CaCr2F12 [R-3] by r2SCAN+rVV10 -> sliding barrier ΔE_slide 1.77 meV/Å^2, sliding barrier ΔE_slide (larger value if there are two inequivalent gaps) 1.77 meV/Å^2
hafnium zirconium oxide Hf6Zr3O [Cmc21, No. 36], (0 1 0) facet by DFT (r2SCAN) -> surface formation energy 2.0 J/m2
Bi4Mn3ScO12 [C2] by DFT (r2SCAN) -> theoretical E_gap 0.6 eV
BaRh3Sb2 [C2/m] by DFT (r2SCAN) -> V/N 21 A^3/atom
zinc indium tin phosphide ZnIn2SnP4 [I-42m, No. 121], point defect Si_{P} by the study of a defect (r2SCAN, against HSE06's band edges) -> E_form (mid-gap Fermi level, growth conditions favoring the defect) 1.67 eV
monoclinic bismuth scandate by r2SCAN+rVV10 -> V/N 14 A^3/atom; vs measured: BiScO3 (C2): volume 13.73 Å³/atom (diffraction)
yttrium gallium oxide Y3GaO [Cmcm, No. 63] by DFT (r2SCAN) -> rigidity modulus 57 GPa, elastic modulus (E) 140 GPa
SrBiO3 [P21/c], (010) surface by HSE06, as a correction to r2SCAN+rVV10 (remark: about 0.8 eV less on a face of like energy) -> ionisation energy calculated with HSE06 5.16 eV, E_vac − E_CBM (HSE06, most stable face) 3.96 eV
lanthanum scandium oxide La3ScO6 [R-3, No. 148], point defect Cd_{i} by r2SCAN, against HSE06's band edges -> E_C − E_D 1.72 eV, acceptor transition level relative to the valence band maximum 4.22 eV, energy separation between the deepest defect level and the nearest band edge 1.72 eV
potassium sodium oxide KNaO [P4/nmm, No. 129] by DFT (r2SCAN) -> bulk modulus 43 GPa
Ag2BInSe4 [I-4, No. 82], point defect H_{i} by r2SCAN, against HSE06's band edges -> E_C − E_D 0.69 eV, energy separation between the deepest defect level and the nearest band edge 0.69 eV, acceptor transition level relative to the valence band maximum 0.82 eV, ΔE_form(H_i, q = +1) at the VBM 0.73 eV
AlAsGaP [R3m, No. 160] by the study of doping limits (r2SCAN, against HSE06's band edges) -> p-type dopability limit above the valence band edge -0.55 eV, n-type doping limit (E_CBM − E_F) -0.23 eV, min(n-type doping limit below CBM, p-type doping limit above VBM) -0.55 eV
GeTe2 [I-42d], (100) surface by RPBE (remark: relaxed again to an a axis 12% longer than its try's) -> H adsorption energy (RPBE) 0.56 eV
AlC2Zr3 MAX phase [P63/mmc, No. 194] by DFT (r2SCAN) -> bulk modulus 150 GPa
strontium lanthanum gallium oxide SrLaGa3O7 [Cmm2, No. 35] by hybrid DFT (HSE06) -> theoretical direct band gap 5.04 eV
intermetallic NiCuAl [P-3m1, No. 164], point defect He_{i} by DFT (r2SCAN) -> relaxation volume of one He interstitial 10.7 Å^3, change in total magnetic moment of the cell on adding one He atom 0.00 μ_B